Computed values

olivine magnesium orthosilicate, at 7.5 GPa
functional: MACE-MPA-0 (machine-learned potential)
volume: 10 Å³ per atom
observed: Mg2SiO4 (Pnma) at ambient pressure: volume 10.37 Å³/atom (295 K, diffraction)

MnCo3 (P-6m2)
functional: LDA
remark: doubtful
volume: 10 Å³ per atom

Al (aluminum) (Fm-3m), -3.6% biaxial strain in the (110) plane
functional: GGA-PBEsol
volume: 16 Å³ per atom
observed: unstrained Al (Fm-3m): volume 16.41 Å³/atom (diffraction)

VTaO4 (I41md), -2% biaxial strain in the (001) plane
functional: GGA-PBEsol
volume: 11 Å³ per atom

W4Mo3 (Fmm2), +1% uniaxial strain along [010]
functional: GGA-PBEsol
volume: 16 Å³ per atom

alpha-NaOH (Cmcm), -1.5% uniaxial strain along [100]
functional: PET-OMAD-S (machine-learned potential)
volume: 10 Å³ per atom
observed: unstrained NaOH (P21/m): volume 10.98 Å³/atom (diffraction)

spinel nickel germanate, -1.6% biaxial strain in the (001) plane
functional: PET-OMat-S (machine-learned potential)
volume: 10 Å³ per atom

B3P2Sb (Imm2)
functional: WC
volume: 13 Å³ per atom